## SnWS2Te2 [P3m1, No. 156]
r2SCAN results
remark: doubtful: it includes the strain energy of another functional's geometry
E_form: -0.19 eV atom⁻¹

## Li2AlGaSe4 [I-4, No. 82]
r2SCAN results
E_form: -1.16 eV atom⁻¹

## Hf2PdCu [P4/mmm, No. 123]
rMS-RPBEl results
E_form: -0.40 eV atom⁻¹

## SnSiAs2 [I-42d, No. 122]
r2SCAN results
E_form: 0.10 eV atom⁻¹

## In8P4As3Sb [P3m1, No. 156]
PBEsol results
E_form: -0.15 eV atom⁻¹

## NaSrRhF6 [P312, No. 149]
r²SCAN+SOC results
E_form: -2.91 eV atom⁻¹

## LiBiH6 [P312]
PET-MAD-S 1.6 (machine-learned potential) results
E_form: 0.53 eV atom⁻¹

## Ga5As3Sb2 [I-4m2, No. 119]
PET-OMAD-S+D3(BJ) (machine-learned potential) results
E_form: -0.17 eV atom⁻¹

## VCr2 [C2/m]
LDA results
remark: doubtful: it includes the strain energy of another functional's geometry
E_form: -0.06 eV atom⁻¹

## SrAg5 [F-43m, No. 216]
MS2 results
remark: doubtful: it includes the strain energy of another functional's geometry
E_form: -0.12 eV atom⁻¹

## TiHfGaAl [Pmmm, No. 47]
PBEsol results
E_form: -0.43 eV atom⁻¹

## Zr2RuHg [P4/mmm, No. 123]
RPA@PBEsol results
remark: doubtful: it includes the strain energy of another functional's geometry
E_form: -0.43 eV atom⁻¹

## Mg3Zr2Ru [P4/mmm, No. 123]
PET-OMat-S (machine-learned potential) results
E_form: -0.15 eV atom⁻¹

## Sc4Fe3Ru [Im-3m, No. 229]
r2SCAN results
remark: doubtful
E_form: -0.07 eV atom⁻¹

## Mg2CoZn2Ag [C2/m, No. 12]
PET-OMat-S (machine-learned potential) results
E_form: -0.10 eV atom⁻¹

## Ga3Al2P4As [R3m, No. 160]
PBEsol results
E_form: -0.44 eV atom⁻¹

## Li2MgBr2Cl2 [Cmmm, No. 65]
PBEsol results
E_form: -1.78 eV atom⁻¹

## β-Nb2N [P-31m]
PBEsol results
E_form: -1.07 eV atom⁻¹
experiment: formation enthalpy = -255.6 kJ/mol (298.15 K, combustion bomb calorimetry)

## Zn6S2TeSe3 [P1]
r2SCAN results
E_form: -0.83 eV atom⁻¹

## Sr2CaMoO6 [C2/m, No. 12]
r2SCAN results
E_form: -2.93 eV atom⁻¹

## Sc4ZrC4 [I4/m, No. 87]
SevenNet-0 (machine-learned potential) results
E_form: -0.56 eV atom⁻¹

## Ti2Pd2Cu2InAl [P-4m2, No. 115]
r2SCAN results
E_form: -0.50 eV atom⁻¹

## Cs2KIrH6 [Fm-3m, No. 225]
HSE06 results
E_form: -0.41 eV atom⁻¹

## AuCrO2 [R-3m, No. 166]
r2SCAN results
remark: not the ground state
E_form: -1.59 eV atom⁻¹